First-principles data

With PBEsol, we obtain for SrAl4 (space group I4/mmm) a cell parameter a of 4.413 Å, a lattice constant c of 11.20 Å, a calculated density of 2.979 g cm⁻³, an average nearest-neighbour interatomic distance of 2.780 Å, a min. Al–1NN distance of 2.592 Å and a longest Al bond length in the first coordination shell of 2.670 Å. Experiment gives it a = 4.46 Å (BaAl4 type (D1_3), X-ray diffraction) and a density of 2.948 g/cm³ (X-ray density).
Calculations on Hf₂PtZn (space group P4mm) (on the lattice of Ti2PtZn) with LAK yield an electronic density of states near the Fermi level (within about 0.2 eV) of 0.481 states/eV per atom and an average electron speed at the Fermi level of 4.558 10⁵ m/s.
Calculations on Sc2V2PtCu (space group P4/mmm) with PBE (remark: doubtful: it includes the strain energy of another functional's geometry) yield a heat of formation of -0.12 eV/atom.
Calculations on La₂LuScO₆ (space group P6̄m2) (on the lattice of Y2LuScO6) with HSE06 yield a calculated minimum direct band gap of 5.184 eV.
Calculations on Ge₃Si₃Sb₈ (space group Pm) with PBE+D3 (remark: doubtful) yield an electronic density of states near the Fermi level (within about 0.4 eV) of 0.311 states/eV per atom.
With rev-vdW-DF2, we obtain for AlSb₂PTe₅ (space group P3̄m1) (P-3m1 order with 0% unlike pairs) a heat of formation of -0.04 eV/atom.
With PBE+U, we obtain for Cs2SrV4O12 (space group P4/mmm) a cell parameter a of 8.065 Å and a lattice constant c of 5.708 Å. When it is measured, a = 7.918, c = 5.578 Å (diffraction).
With SevenNet-0 (machine-learned potential), we obtain for TiAl₄ (space group R3̄m) a heat of formation of -0.14 eV/atom.
Calculations on Cd2Zn5S6Se (space group R3m) with mBJ yield a calculated energy gap of 2.08 eV.
Calculations on MoNbCN (space group P4/mmm) with PET-OMat-S (machine-learned potential) yield a heat of formation of -0.38 eV/atom.
Calculations on GaAlSb₂ (space group P3m1) (+1% uniaxial strain along [1-100]) with PET-OMat-S+D3(BJ) (machine-learned potential) yield an E_strain of 0.692 meV per atom and a uniaxial normal stress (compression negative) of 0.756 GPa.
Calculations on Co2CrGa (space group Fm-3m) with PBEsol yield a magnetization M of 0.75 μB/atom. Experiment gives Co2CrGa (Fm-3m) a saturation moment per atom of 0.7525 μB.
Calculations on CuAu-ordered GaAlAs2 (space group P-4m2) (-2% biaxial strain in the (001) plane) with LDA (remark: without LO-TO splitting) yield a top zone-centre optical mode of 388 cm⁻¹.
With PBEsol, we obtain for Ta₂NbC₃ (space group Immm) (on the lattice of Ta2VC3) an average nearest-neighbour interatomic distance of 2.170 Å and a mean distance between the niobium site and the 6 closest atoms of 2.186 Å.
With r2SCAN, we obtain for TiW (space group Pm3̄m) an electronic density of states near the Fermi level (within about 0.2 eV) of 1.606 states/eV per atom, an average electron speed at the Fermi level of 4.608 10⁵ m/s and a relative energy E_rel (reference: R3 structure) of 61.66 meV per atom.
With PBEsol, we obtain for YHg (space group Pm3̄m) a bulk modulus of 74 GPa.